DFT results

With r2SCAN meta-GGA, we obtain for ordered Sc2In0.5Al0.5 (P-6m2) (shear strain of +1.5% between the [0001] and [1-100] directions) a calculated band gap of 0.0 eV.

With LDA+U, we obtain for FeBiTe (P21/c) (remark: doubtful: the gap is so narrow that the bands may be crossed or inverted) a calculated band gap of 0.0 eV.

With r2SCAN+D4, we obtain for Mg4 S4 Se1 Te1 Zn2 (Cm) a calculated band gap of 3.1 eV.

Calculations on Ba1 K1 P1 (F-43m) with DD-r2SCANH yield a calculated band gap of 2.3 eV.

With HSE06 hybrid DFT, we obtain for Ga2Ge2O7 (Fd-3m) a calculated band gap of 2.9 eV.

Calculations on Al1 Ba1 Ga1 S4 (P4/nbm) with HSE06 hybrid DFT yield a calculated band gap of 3.8 eV.

Calculations on As2 Br1 Cl1 Sr4 (P2/m) (ε_biax = +1% in the (100) plane) with HSE06 hybrid DFT yield a calculated band gap of 2.1 eV.

Calculations on In3Ga2N5 (R3m) with HSE06 hybrid DFT yield a calculated band gap of 1.0 eV.

With N12-SX, we obtain for Hf2 Se4 Sn1 Te2 (P3m1) (constrained to the Hf2TiSe4Te2 lattice) a calculated band gap of 0.0 eV.

Calculations on Cd1 Rh2 (Fd-3m) with HSE06 hybrid DFT yield a calculated band gap of 0.0 eV.

With HSEsol, we obtain for Ge1 Ni1 (P2_13) a calculated band gap of 0.0 eV.

Calculations on Al3 As2 In1 N2 (P3m1) with revTPSS yield a calculated band gap of 0.0 eV.

Calculations on Cd4 Mg2 Se5 Te1 (Cm) with HSE06 hybrid DFT yield a calculated band gap of 1.9 eV.

Calculations on wurtzite ZnO (shear strain of +4.5% between the [0001] and [11-20] directions) with DFT (PBEsol) yield a calculated band gap of 0.7 eV. Measurements on unstrained ZnO (P63mc) find a band gap of 3.4 eV.

With r2SCAN+SOC, we obtain for Cu4Zr2Se3S3 (Cm) (-4.5% biaxial strain in the (001) plane) a calculated band gap of 0.3 eV.

With HSE06 hybrid DFT, we obtain for Pb4 S1 Se2 Te1 (R3m) a calculated band gap of 0.9 eV.

Calculations on Ba1 Cd2 Cs2 Se4 (C2/m) ([100] axis strained by +3.6%, remaining dimensions unchanged) with rev-vdW-DF2 yield a calculated band gap of 1.3 eV.

Calculations on Cd2 Sn2 Te5 Zn1 (R3m) with DFT (PBEsol) yield a calculated band gap of 0.4 eV.

With HISS, we obtain for Ag2 In2 La1 Mg1 (P-3m1) a calculated band gap of 0.0 eV.

Calculations on O1 Po1 Sr2 (P4/nmm) (shear strain of +4.5% between the [001] and [110] directions) with AM05 yield a calculated band gap of 1.8 eV.

With r2SCAN+rVV10, we obtain for Mn3 Mo2 Si1 (R-3m) a calculated band gap of 0.0 eV.

With SCAN, we obtain for Ti (P6/mmm) a calculated band gap of 0.0 eV. Measurements on Ti (P63/mmc) find a band gap of 0 eV (a metal, no gap).

Calculations on Ge5 Si1 (P2_1) with HSE06 hybrid DFT yield a calculated band gap of 1.1 eV.

With HSE06 hybrid DFT, we obtain for ordered SrTe0.25Se0.75 (P4/mmm) a calculated band gap of 2.8 eV.

Calculations on Al2 C1 Fe2 La2 (C2/m) with HSE12s yield a calculated band gap of 0.0 eV.

With r2SCAN meta-GGA, we obtain for ordered Mg0.5Zn0.5Te (P-4m2) ([001] axis strained uniaxially by +1.2%) a calculated band gap of 2.1 eV.

With HSE06 hybrid DFT, we obtain for Cd1 Na1 Sb1 (P6_3/mmc) a calculated band gap of 0.7 eV.

With GW (G0W0 from r2SCAN), we obtain for F1 I2 K1 Sn1 (P2_1/m) a calculated band gap of 4.1 eV.

With PBEsol+DMFT, we obtain for NiZnGaAl (F-43m) a calculated band gap of 0.0 eV.

Calculations on Co2 Ga3 Mn1 (P4/mmm) (ε_biax = -2.4% in the (110) plane) with HLE17 yield a calculated band gap of 0.0 eV.

With HSE06 hybrid DFT, we obtain for Be1 Se2 Zn1 (I-42d) a calculated band gap of 3.6 eV.

Calculations on Cu4 Sb2 Sr1 (R-3m) with HSE06 hybrid DFT yield a calculated band gap of 0.0 eV.